{"compound": "barium boride", "space_group": "#221", "method": "SevenNet-l3i5 (machine-learned potential)", "average volume per atom [Å^3/atom]": 11, "experiment": "volume = 11.11 Å³/atom (diffraction)"}
{"compound": "TiNiSi2", "space_group": "P4/mmm", "system": "+2.4% uniaxial strain along [001]", "method": "LDA", "average volume per atom [Å^3/atom]": 12}
{"compound": "Pb3Si3N8", "space_group": "Pm", "method": "PBEsol", "average volume per atom [Å^3/atom]": 14}
{"compound": "MnCo7", "space_group": "#123", "system": "under biaxial strain of -2% in the (110) plane", "method": "MEAM (force field)", "average volume per atom [Å^3/atom]": 11}
{"compound": "Ba6In5N", "space_group": "#167", "system": "under biaxial strain of -1.2% in the (11-20) plane", "method": "PBE", "average volume per atom [Å^3/atom]": 36, "experiment": "unstrained Ba6In5N (R-3c): volume = 35.98 Å³/atom (293 K, diffraction)"}
{"compound": "SnSSe", "space_group": "#186", "method": "PBE+D3(BJ)", "average volume per atom [Å^3/atom]": 23}
{"compound": "marcasite-type RuSb2", "space_group": "Pnnm", "system": "+0.75% biaxial strain in the (100) plane", "method": "PBEsol", "average volume per atom [Å^3/atom]": 21, "experiment": "unstrained RuSb2 (Pnnm): volume = 21.05 Å³/atom (diffraction)"}
{"compound": "hafnium zirconate", "space_group": "#115", "system": "uniaxial strain ∥ [110]: -0.8%", "method": "MACE-MPA-0 (machine-learned potential)", "average volume per atom [Å^3/atom]": 11}
{"compound": "WMo", "space_group": "#12", "system": "uniaxial strain ∥ [010]: +1%", "method": "PBEsol", "average volume per atom [Å^3/atom]": 16}
{"compound": "Mn15Co", "space_group": "#221", "method": "PBEsol", "average volume per atom [Å^3/atom]": 11}
{"compound": "In3Ga2AlN6", "space_group": "#156", "method": "PBEsol", "average volume per atom [Å^3/atom]": 13}
{"compound": "PbZnS2", "space_group": "Cm", "system": "-0.75% biaxial strain in the (010) plane", "method": "PBEsol", "average volume per atom [Å^3/atom]": 24}
{"compound": "Ga2Al2P3Sb", "space_group": "#6", "method": "LDA", "average volume per atom [Å^3/atom]": 22}
{"compound": "TiTa2Si6", "space_group": "#21", "system": "uniaxial strain ∥ [010]: -1%", "method": "LDA", "average volume per atom [Å^3/atom]": 14}
{"compound": "Pb2MgBr6", "space_group": "P-3m1", "method": "PBE", "average volume per atom [Å^3/atom]": 32}
{"compound": "trigonal Se", "space_group": "P3221", "system": "-0.5% biaxial strain in the (0001) plane", "method": "PBE+D3(BJ)", "remark": "doubtful: it relaxed to a cell whose proportions differ from the given one's by over 8%", "average volume per atom [Å^3/atom]": 24, "experiment": "unstrained Se (P3221): volume = 27.10 Å³/atom (diffraction)"}
{"compound": "Ba2PrSbO6", "space_group": "Fm-3m", "system": "+0.8% biaxial strain in the (110) plane", "method": "PBEsol", "average volume per atom [Å^3/atom]": 16}
{"compound": "NbNi3", "space_group": "#221", "method": "RPBE", "average volume per atom [Å^3/atom]": 13, "experiment": "NbNi3 (Pmmn): volume = 12.44 Å³/atom (diffraction)"}
{"compound": "ZrSi3C2Ge2", "space_group": "#160", "system": "at 8 GPa", "method": "PET-OMat-S (machine-learned potential)", "average volume per atom [Å^3/atom]": 14}
{"compound": "AuInS2", "space_group": "#156", "method": "PET-MAD-S 1.6 (machine-learned potential)", "average volume per atom [Å^3/atom]": 24}
{"compound": "diiron nickel tetraoxide", "space_group": "#227", "system": "at 5 GPa", "method": "SevenNet-l3i5 (machine-learned potential)", "average volume per atom [Å^3/atom]": 10}
{"compound": "c-trihafnium tetranitride", "system": "under biaxial strain of -1% in the (111) plane", "method": "PET-MAD-S 1.6 (machine-learned potential)", "average volume per atom [Å^3/atom]": 11, "experiment": "unstrained Hf3N4 (I-43d): volume = 10.75 Å³/atom (diffraction)"}
{"compound": "CoNi3", "space_group": "I4/mmm", "system": "+3% uniaxial strain along [001]", "method": "PBEsol", "average volume per atom [Å^3/atom]": 11}
{"compound": "NaLiPdH4", "space_group": "I-4m2", "method": "PET-OMAD-S (machine-learned potential)", "average volume per atom [Å^3/atom]": 11}
{"compound": "In3Al2N2Sb3", "space_group": "#44", "method": "LDA", "average volume per atom [Å^3/atom]": 23}
{"compound": "Ti3Co3SnSi2", "space_group": "#189", "method": "MACE-MPA-0 (machine-learned potential)", "average volume per atom [Å^3/atom]": 14}
{"compound": "SnGeTe2", "space_group": "#123", "method": "PET-OMat-S (machine-learned potential)", "average volume per atom [Å^3/atom]": 30}
{"compound": "TaSbO5", "space_group": "#107", "method": "PBE", "average volume per atom [Å^3/atom]": 19}
{"compound": "rock-salt boron monophosphide", "method": "GFN1-xTB (tight binding)", "average volume per atom [Å^3/atom]": 11, "experiment": "BP (F-43m): volume = 11.68 Å³/atom (diffraction)"}
{"compound": "zinc-blende gallium mononitride", "space_group": "#216", "method": "PBE+D3", "average volume per atom [Å^3/atom]": 12, "experiment": "GaN (P63mc): volume = 11.52 Å³/atom (diffraction)"}
{"compound": "Sc3InN4", "space_group": "#12", "system": "at 3 GPa", "method": "SevenNet-l3i5 (machine-learned potential)", "average volume per atom [Å^3/atom]": 12}
{"compound": "MnNiGaSn", "space_group": "#216", "method": "PBE", "average volume per atom [Å^3/atom]": 16}